Ca2Cu6P5 (I4/mmm): theory against experiment

Resistivity at 300 K: measured: 9 μΩ cm (roughly, at room temperature, by a four-probe method, on a polycrystal) | calculated: r²SCAN 39 μΩ cm
Lattice constant a: measured: 4.017 Å (tetragonal, single and double Cu-P layers, 300 K, powder XRD); 4.015 Å | calculated: PBE 4.015 Å; r²SCAN 3.991 Å